{"formula": "orthorhombic Mg4STe3", "sg": "Pmm2", "case": "neutral tellurium antisite on the sulfur site (Te_S), supercell of 32 atoms", "xc": "hybrid DFT (HSE06)", "mean outward shift of the defect site's first shell of neighbours [Å]": 0.263, "largest shift of a host atom [Å]": 0.274}
{"formula": "CaTi2O4-type MgAl2O4", "case": "niobium substitutional on magnesium (Nb_Mg), substitution level 1/10", "xc": "CAM-B3LYP", "computed gap between filled and empty levels [eV]": 4.976, "net spin moment of the cell [μB]": 1, "largest spin moment on one atom [μB]": 0.611}
{"formula": "orthorhombic RbLiBr2", "sg": "Immm", "xc": "RS-DDH", "computed widest gap near the Fermi level [eV]": 7.044, "computed gap between filled and empty levels [eV]": 7.044}
{"formula": "monoclinic La2Pd6SnGe", "sg": "C2/m", "xc": "PET-MAD-S 1.6 (machine-learned potential)", "formation energy [eV/atom]": -0.74}
{"formula": "Cu2GeS2Se", "sg": "Imm2", "case": "(010) surface, 5.6 Å film", "xc": "DFT (r2SCAN)", "mean distance to the nearest neighbour [Å]": 2.229, "distance between the film's outermost nuclei [Å]": 3.899, "shortest distance between two atoms [Å]": 2.205}
{"formula": "(110) tetragonal Ti2NbCN2 surface", "sg": "I4mm", "case": "6.4-Å-thick slab", "xc": "hybrid DFT (HSE06)", "computed band gap [eV]": 0.00}
{"formula": "La2InGaO6", "sg": "P21/c", "xc": "DFT (PBEsol)", "energy of mixing from LaInO3 and LaGaO3 in the Pnma structure [meV/atom]": 14.52}
{"formula": "trigonal RbLiCrO4", "sg": "P31c", "case": "fluorine substitutional on oxygen (F_O) (5-fold site), x_F = 12.5%", "xc": "r²SCAN+rVV10", "net spin moment of the cell [μB]": 1, "largest spin moment on one atom [μB]": 0.839}
{"formula": "orthorhombic Co5Cu", "sg": "Pmn21", "case": "iron substitutional on cobalt (Fe_Co) (next to 10 Co and 2 Cu), x_Fe = 10%", "xc": "DFT (PBEsol)", "density of states within about 0.4 eV of the Fermi level [states/eV per atom]": 1.004, "spin polarisation near the Fermi level [%]": -53.71, "net spin moment of the cell [μB]": 16.71, "largest spin moment on one atom [μB]": 2.435}
{"formula": "(11-20) trigonal TaW4Mo surface", "sg": "P-3m1", "case": "11.2-Å-thick slab", "xc": "DFT (r2SCAN)", "work function [eV]": 4.75}
{"formula": "rhombohedral Au3SnBi3", "sg": "R-3", "xc": "DFT (PBEsol)", "lattice constant a [Å]": 8.545, "lattice constant c [Å]": 16.93, "density [g/cm³]": 12.44, "mean distance to the nearest neighbour [Å]": 2.842, "shortest distance between two atoms [Å]": 2.838}
{"formula": "Ti2Pd3", "sg": "Cmcm", "case": "(010) surface, 9.4 Å film", "xc": "DFT (PBEsol)", "surface energy [J/m2]": 1.79}
{"formula": "rhombohedral W7Mo", "sg": "R-3m", "case": "neutral interstitial nitrogen atom (N_i), 32-atom supercell, W-rich conditions", "xc": "hybrid DFT (HSE06)", "remark": "doubtful: it includes the strain energy of another functional's geometry", "formation energy [eV]": 1.46}
{"formula": "(110) tetragonal KAgC2 surface", "sg": "P4/mmm", "case": "9.0-Å-thick slab", "xc": "PET-OMat-S (machine-learned potential)", "surface energy [J/m2]": 0.11}
{"formula": "orthorhombic RuB2", "xc": "DFT (r2SCAN)", "volume [Å³/atom]": 9.0, "measured": "volume = 8.97 Å³/atom (diffraction)"}
{"formula": "CaMgAu2", "sg": "P4/mmm", "xc": "HISS+SOC", "density of states within about 0.2 eV of the Fermi level [states/eV per atom]": 0.303, "mean Fermi velocity [10⁵ m/s]": 9.852}
{"formula": "rhombohedral Hf3Ti4C2N5", "sg": "R3m", "case": "oxygen substitutional on nitrogen (O_N) (site 2 of 5), x_O = 6.67%", "xc": "DFT (PBEsol)", "density of states within about 0.4 eV of the Fermi level [states/eV per atom]": 0.321}
{"formula": "rhombohedral Fe2O3", "sg": "R-3c", "xc": "DFT (r2SCAN)", "density of states within about 0.4 eV of the Fermi level [states/eV per atom]": 0.284, "spin polarisation near the Fermi level [%]": -97.48, "largest spin moment on one atom [μB]": 0.919, "measured": "Fe2O3 (α, corundum, R-3c): ordered moment = 5 μB (for Fe, approximate, neutron diffraction)"}
{"formula": "(110) cubic ZrCoNiZn surface", "sg": "F-43m", "case": "6.3-Å-thick slab", "xc": "DFT (PBEsol)", "density of states within about 0.2 eV of the Fermi level [states/eV per atom]": 0.798}
{"formula": "(010) monoclinic Cd3HgS3Se surface", "sg": "Cm", "case": "6.3-Å-thick slab", "xc": "DFT (r2SCAN)", "computed band gap [eV]": 2.08}
{"formula": "hexagonal ScAl2", "sg": "P63/mmc", "case": "yttrium substitutional on scandium (Y_Sc), substitution level 1/12", "xc": "DFT-LDA", "density of states within about 0.4 eV of the Fermi level [states/eV per atom]": 0.613}
{"formula": "monoclinic TiNi3Si4", "sg": "Pm", "case": "neutral nickel antisite on the titanium site (Ni_Ti), supercell of 32 atoms", "xc": "DFT (r2SCAN)", "mean outward shift of the defect site's first shell of neighbours [Å]": -0.042, "largest shift of a host atom [Å]": 0.206}
{"formula": "orthorhombic Ga4NAs3", "sg": "Amm2", "xc": "r²SCAN+D3(BJ)-ATM", "density of states within about 0.4 eV of the Fermi level [states/eV per atom]": 0.111}
{"formula": "monoclinic VSnS2Se2", "sg": "P2/m", "case": "freestanding sheet, 1 ML", "xc": "MS0", "net magnetic moment [μB/atom]": 0.14}
{"formula": "(100) orthorhombic Ca2Pb surface", "sg": "Pnma", "case": "11.0-Å-thick slab", "xc": "DFT (r2SCAN)", "remark": "doubtful: it includes the strain energy of another functional's geometry", "surface energy [J/m2]": 0.63}
{"formula": "monoclinic Ba2ZnAs2", "sg": "C2/c", "case": "gold substitutional on zinc (Au_Zn), substitution level 1/6", "xc": "hybrid DFT (HSE06)", "remark": "doubtful", "net spin moment of the cell [μB]": 0.500, "largest spin moment on one atom [μB]": 0.034}
{"formula": "hexagonal CaCdPH", "sg": "P63mc", "xc": "HISS", "computed smallest direct gap [eV]": 2.724, "hole mass (harmonic mean over directions) [m_e]": 0.696}
{"formula": "(110) tetragonal Y3Ru2Au surface", "sg": "P4/mmm", "case": "12.0-Å-thick slab", "xc": "MS0", "remark": "doubtful", "density of states within about 0.2 eV of the Fermi level [states/eV per atom]": 0.627}
{"formula": "triclinic Cu2InAlSSe3", "sg": "P1", "xc": "B3PW91", "computed widest gap near the Fermi level [eV]": 1.823, "computed gap between filled and empty levels [eV]": 1.823}
{"formula": "triclinic CdSnO2", "sg": "P1", "case": "neutral vacant tin site (Va_Sn) (site 1 of 3), 24 atoms per supercell, pure elements as reference", "xc": "r²SCAN+D3(BJ)", "formation energy [eV]": 6.02}
{"formula": "rhombohedral Rh4SiP", "sg": "R-3m", "case": "chlorine substitutional on phosphorus (Cl_P), substitution level 1/4", "xc": "r²SCAN+D3(BJ)-ATM", "density of states within about 0.4 eV of the Fermi level [states/eV per atom]": 0.464}
{"formula": "PbGaBO4", "sg": "Pnma", "case": "neutral Ga vacancy, 28-atom cell, from the pure elements", "xc": "DFT (r2SCAN)", "formation energy [eV]": 10.12}